First-principles data

Crystal  Space group  Functional  Remark  Debye temperature TD [K]  experiment
scheelite-type calcium tungstate  -  r²SCANh  -  358  Debye temperature = 349.1 K (tetragonal, 293 K, from elastic constants, Hill average of measured adiabatic single-crystal elastic constants)
L12 ZrRh3  Pm-3m, #221  r²SCANh  -  464  Debye temperature = 436 K (calorimetric)
Mo2BC  Cmcm  PBE0  -  757  Debye temperature = 529 K (orthorhombic, calorimetric, counted per Mo atom only)
Nb2CAs MAX phase  -  r²SCAN0  -  598  Debye temperature = 520 K (211 MAX phase, calorimetric)
Ba4Au3Ge20  Pm-3n  PBE0  perhaps far from converged in the k-mesh  224  Debye temperature = 251 K (type-I clathrate, diffraction, powder XRD ADPs)
L12 Cu3Au  -  HSEsol  -  283  Debye temperature = 285 K (calorimetric, ordered)
A15 vanadium-gallium  -  B3LYP  -  443  Debye temperature = 310 K (A15, calorimetric)
β-lead fluoride  -  r²SCANh  -  233  Debye temperature = 218 K (β)
BaMn2As2 (barium manganese arsenide)  I4/mmm, #139  HSE06+D3  -  281  Debye temperature = 246 K (tetragonal ThCr2Si2-type, calorimetric, low-temperature heat capacity)
FeGa3  P42/mnm  HSE06+D3  -  464  Debye temperature = 382 K (single crystal, calorimetric, T^3 term of heat capacity below 3 K)
body-centered cubic tungsten  -  HSE06+D3  -  416  Debye temperature = 310 K (bcc, mean value)
Ni2NbSn  Fm-3m, #225  B3LYP  -  302  Debye temperature = 206 K (calorimetric, low-temperature specific heat)
orthorhombic antimony selenide  -  HSEsol  -  173  Debye temperature = 240 K (orthorhombic)
Tl-2212 (Tl-2212)  -  r²SCANh  -  358  Debye temperature = 260 K (calorimetric)
V2CAs MAX phase  -  r²SCANh  -  668  Debye temperature = 444 K (211 MAX phase, calorimetric)
zinc blende gallium antimonide  F-43m, #216  B3LYP  -  265  Debye temperature = 266 K (referred to 0 K)
L12 trinickel aluminide  -  B3LYP  -  490  Debye temperature = 360 K (X-ray diffraction)
C15 ZrZn2  Fd-3m  HSEsol  -  416  Debye temperature = 340 K (single crystal, calorimetric, T^3 term of the specific heat below 7 K)
Ba4Cu3Ge20  Pm-3n, #223  HSE06 hybrid DFT  perhaps far from converged in the k-mesh  259  Debye temperature = 306 K (clathrate, calorimetric, heat capacity)
NdAlGe  I4_1md, #109  PBE0  -  369  -
rhombohedral boron carbide  -  PBE0  -  1474  Debye temperature = 1300 K (rhombohedral)
YB6 (yttrium hexaboride)  Pm-3m, #221  HSE06+D3  -  744  Debye temperature = 706 K (CaB6-type cubic, single crystal, calorimetric, low-temperature specific heat)
antifluorite magnesium plumbide  -  r²SCAN0  -  287  Debye temperature = 275 K (from elastic constants, from measured elastic constants)
berthierite (FeSb2S4)  Pnma, #62  PBE0  -  231  Debye temperature = 247 K (orthorhombic berthierite, ceramic, calorimetric, heat capacity below 6 K)
ZnTe (zinc telluride)  F-43m, #216  HSE06 hybrid DFT  -  227  Debye temperature = 223.2 K (0 K value from elastic constants)
YAB (YAl3(BO3)4)  R32  B3LYP  -  791  Debye temperature = 820 K (calorimetric, approximate value, from 1.5-25 K data, specific heat)
MnGa4  Im-3m, #229  HSE06+D3  -  410  Debye temperature = 389 K (cubic PtHg4 type, calorimetric, relaxation calorimetry)
zinc blende gallium arsenide  -  HSEsol  -  356  Debye temperature = 345 K (calorimetric, low-temperature T^3 limit of the heat capacity)
zinc blende boron phosphide  F-43m, #216  HSEsol  -  1105  Debye temperature = 982 K
SrAuSi3  I4mm, #107  PBE0  -  333  Debye temperature = 410 K (polycrystal, calorimetric, low-temperature specific heat)
HgCr2Se4 (mercury chromium selenide)  Fd-3m, #227  HSEsol  -  254  Debye temperature = 540 K (spinel, high temperature range)
wurtzite BeO  P63mc  B3LYP  -  1292  Debye temperature = 1173 K